DFT results

At the AMSET without the carriers' screening of phonons (r2SCAN's bands fitted to HSE06's, with spin-orbit coupling) level, pyrite-type CdSe2 (temperature: 600, bands: hse06, carriers: electrons, doping: 19) shows a S (AMSET, ne = 10¹⁹ cm⁻³, T = 600 K) of -462 μV/K, a peak n-type thermoelectric power factor S²σ at 600 K from AMSET of 17.6 μW/(cm K²), a peak n-type thermoelectric power factor S²σ at 600 K along the most favorable axis, from AMSET of 17.6 μW/(cm K²), an AMSET n-type PF_best/PF_worst at 600 K and the optimal doping for the best axis of 1.0 and a zT_max (n-type, 600 K, assumed κ_lat) of 0.69.
At the optB86b-vdW level, Bi3TlTe2I6 in C2, #5 shows a D_calc of 6.16 g/cm³ and a signed distance to the hull of all other phases (positive above) of 36 meV/atom.
According to r2SCAN+U+rVV10, O1-cobalt(IV) oxide has a compression modulus of 78 GPa.
According to DFT-HSE06, sodium platinum rhodium oxide (NaPtRhO4) in Imma, #74 has a theoretical bandgap energy of 2.8 eV.
According to the Bethe-Salpeter equation (on r2SCAN's bands), CsSbAs in Fmmm, #69 has a Bethe-Salpeter binding energy Eb of the first singlet exciton of 0.661 eV, an E(first bright exciton) − E(S1) of 117 meV, an energy difference ΔE between the first non-dark singlet state and the lowest singlet state of 117 meV, a total oscillator strength of the first bright excitonic transition of 0.77 per nm³, an oscillator strength of the first bright exciton along its strongest polarization direction of 2.3 per nm³ and an E(S1) − E(T1) of 872.2 meV.
At the DFT-r2SCAN level, rubidium niobium selenide (RbNb3Se3) in P2_1/m, #11 (wavelength: 633, thickness: 10) shows a smallest eigenvalue of the plasma frequency tensor of 0.45 eV, an Ep,mid/Ep,max of the three principal plasma energies of 0.18, a width of the transparency window above the lowest plasmon of 0.00 eV, an optical reflectivity at a wavelength of 633 nm of 28 %, a plasmonic FOM (−Re ε/Im ε) at 633 nm of 0.00 and a CIE 1976 lightness (L*) of 66.
At the DFT-HSE06 level, mercury aluminum selenide (HgAl2Se2) in R-3m, #166 shows a theoretical bandgap energy of 0.6 eV.
At the DFT-r2SCAN level, the (11-22) facet of lanthanum platinum tantalum oxide (LaPtTaO6) in P312, #149 shows a specific surface energy of 1.2 J m-2.
According to r2SCAN+rVV10, ordered Ta1.5Nb0.5N3 in P6_3/mcm, #193 has a shear modulus G of 56 GPa and an E-modulus of 155 GPa.
At the Meep, on r2SCAN level, Ga2BiSb2 in P3m1 (gap: HSE06, wavelength: 365, period: 100, width: 30, height: 150) shows an extinction ratio of the wire grid at 365 nm of 40.8 dB and a WGP transmittance at 365 nm of 63 %.
At the r2SCAN+rVV10 level, the (101) facet of CuLaSbO in P4/nmm, #129 shows a vacuum work function of 3.6 eV.
At the DFT-r2SCAN level, the (011) facet of iron cobalt germanide (FeCoGe2) in P2_1, #4 shows a specific surface energy of 1.2 J m-2.
According to DFT-r2SCAN, ordered Ga0.5Al0.5I2 in Pna2_1, #33 has a magnetic moment per atom of 0.0 μ_B/atom.
According to r2SCAN+rVV10, LiBaSb in P63/mmc has an E_form of -1.1 eV/atom.
According to DFT-r2SCAN, intermetallic BaAg2 in P6/mmm, #191 has a mean atomic volume of 30 Å³ per atom. When BaAg2 (Imma) is measured, the volume is 27.99 Å³/atom (293 K, diffraction).
At the r2SCAN+rVV10 level, cesium indium antimonide (Cs2InSb2) in Cmcm, #63 shows a compression modulus of 13 GPa.